Calculated properties

ordered ZrFeIrGa0.5Al0.5 in P-4m2 | DFT-r2SCAN | volume: 15.4 Å³ per atom
sodium thallium nickel chloride (NaTlNiCl6) in P-31c | r2SCAN+U+rVV10 | formation energy: -1.19 eV per atom
As2CrNaO7 in C2 | r2SCAN+U | nearest neighbours (As–O): 1.66 Å | nearest neighbours (Cr–O): 1.98 Å | nearest neighbours (Na–O): 2.20 Å
CsRbSnI4 in I4mm | r2SCAN+rVV10 shifted to the HSE06 gap | refractive index at long wavelengths: 2.38 | electronic permittivity: 5.67 | refractive index at 589 nm: 2.42 | birefringence at long wavelengths: 0.472 | birefringence at 589 nm: 0.354 | onset of direct absorption at 1 per μm: 1.17 eV
ScRh2Sn intermetallic in P4/mmm | DFT-r2SCAN | interband ε2 (3 eV): 11 | interband ε2 (5 eV): 12
Ag2AuZn2 in Immm | DFT-r2SCAN | volume: 16.6 Å³ per atom
BIn2OSc6 in Fm-3m | DFT-r2SCAN | reflectance (450 nm): 59 % | reflectance (550 nm): 57 % | reflectance (633 nm): 45 % | reflectance (650 nm): 45 %
CsCrP2O7 in P21/c | r2SCAN+U | distance to the next valence band of its spin: 0.00 eV
Cu2MnS4Si in I-42m | DFT-r2SCAN | gap slope with pressure: -8.7 meV/GPa | computed gap slope with log volume: 0.72 eV | log moment slope with log volume: 0.08 | hydrostatic bulk modulus: 82.7 GPa
AsFeNi2O6 in R3 | r2SCAN+U | hole mass (in the ab plane): 4.9 m_e | hole mass (along c): 34 m_e
Rb2Na4Be2O5 in P42/mnm | DFT-r2SCAN | field gradient Vzz (Rb): -6.17 ×10²¹ V/m² | field gradient's asymmetry (Rb): 0.97 | quadrupole coupling size (Rb): 19.9 MHz | highest NQR line (Rb): 11.4 MHz | field gradient Vzz (Be): 1.24 ×10²¹ V/m² | field gradient's asymmetry (Be): 0.30
cesium zinc iodide (Cs3ZnI5) in Pnma | DFT-HSE06 | computed band gap: 4.27 eV [measured: optical gap = 4.33 eV (zero-dimensional halide with isolated ZnI4 tetrahedra, diffuse reflectance)]
Ni2Zn intermetallic in C2/m | DFT-r2SCAN | elastic constant (C11): 294 GPa | elastic constant (C12): 159 GPa | elastic constant (C13): 103 GPa | elastic constant (C22): 251 GPa | elastic constant (C23): 145 GPa | elastic constant (C33): 297 GPa
K4NaNi3F12 in Im-3m | r2SCAN+U | quadrupole coupling size (Na): 0.721 MHz | highest NQR line (Na): 0.361 MHz | field gradient Vzz (Ni): -5.71 ×10²¹ V/m² | field gradient's asymmetry (Ni): 0.00 | quadrupole coupling size (Ni): 22.4 MHz | highest NQR line (Ni): 11.2 MHz
LaAgGa intermetallic in Imm2 | DFT-r2SCAN | elastic constant (C11): 135 GPa | elastic constant (C12): 37.3 GPa | elastic constant (C13): 50.4 GPa | elastic constant (C22): 92.8 GPa | elastic constant (C23): 44.2 GPa | elastic constant (C33): 107 GPa
ordered CsCd0.5Zn1.5F6 in R-3m | DFT-r2SCAN | magnetisation: 0.081 T | spin polarisation at Fermi level: -93 %
ordered La3IrSe0.5S1.5 in C2/m | r2SCAN+rVV10 | wavelength (dip in reflectance): 670 nm | reflectance (dip in reflectance): 19 %
BC2Nb4 in Cmcm | DFT-r2SCAN | bulk modulus: 261 GPa
strontium zirconium oxide (Sr4Zr4O11) in P1 | DFT-r2SCAN | shear modulus: 79.2 GPa | Young's modulus: 200 GPa | Poisson ratio: 0.26 | density: 5.31 g/cm³ | hydrostatic bulk modulus: 140 GPa | universal anisotropy index: 0.13
C32H28N4NiO8 in P-1 | r2SCAN+rVV10 | bulk modulus: 17 GPa
Pd4Pt4Al intermetallic in I4/mmm | DFT-r2SCAN | quadrupole coupling size (Al): 0.915 MHz | highest NQR line (Al): 0.274 MHz
rubidium thallium bismuth selenide (Rb3TlBi2Se6) in C2/m | r2SCAN+rVV10 | energy above hull: 42 meV/atom | cohesive energy: 3.02 eV/atom | density: 6.01 g/cm³ | formation energy with spin-orbit coupling: -0.784 eV/atom
Cl2O16Rb4U5 in P21/c | r2SCAN shifted to the HSE06 gap + spin-orbit coupling | refractive index at 589 nm (at 22° from a): 1.90 | refractive index at 589 nm (at 48° from c): 1.91 | refractive index at 589 nm (along b): 1.92
NiAs-type TiAs in P63/mmc | DFT-r2SCAN | field gradient Vzz (Ti): -5.34 ×10²¹ V/m² | field gradient's asymmetry (Ti): 0.00 | quadrupole coupling size (Ti): 31.9 MHz | highest NQR line (Ti): 6.83 MHz | field gradient Vzz (As): 1.67 ×10²¹ V/m² | field gradient's asymmetry (As): 0.00
CsCaHfF7 in Cmcm | DFT-r2SCAN | energy above hull: 0.0 meV/atom | cohesive energy: 5.52 eV/atom | density: 4.78 g/cm³ | formation energy with spin-orbit coupling: -3.988 eV/atom
ZrZn22 in Fd-3m | DFT-r2SCAN | reflectance (450 nm): 72 % | reflectance (550 nm): 71 % | reflectance (633 nm): 72 % | reflectance (650 nm): 72 %
C2H6O2 in P212121 | r2SCAN+rVV10 | volume: 7.4 Å³ per atom
lanthanum palladium telluride (La2PdTe3) in Pnma | r2SCAN+rVV10 | nearest neighbours (Pd–Te): 2.63 Å | nearest neighbours (La–Te): 3.27 Å
holmium lutetium nitride (Ho2LuN3) in P-3m1 | DFT-r2SCAN | electron density of states mass: 0.55 m_e | effective density of conduction states at 300 K: 1e+19 per cm³ | distance to the next conduction band: 3.61 eV | hole mass: 0.47 m_e | hole density of states mass: 1.1 m_e | effective density of valence states at 300 K: 2.9e+19 per cm³
Pb6PoS5 in C2/m | r2SCAN+rVV10 | band centre from the valence band top (filled shells, S 3p): -2.74 eV
HfNbMo2 in P4/mmm | DFT-r2SCAN | unscreened plasma energy of free electrons: 7.22 eV | least unscreened plasma energy over polarisations: 7.10 eV | lowest plasmon: 12.58 eV | plasmonic quality −ε1/ε2 at 633 nm: 0.34 | sunlight absorbed by an opaque piece: 32 % | daylight through a 10 nm film: 28 %
neodymium palladium oxide (NdPd2O4) in I41/a | DFT-HSE06 (remark: 4f levels left out) | computed band gap: 0.00 eV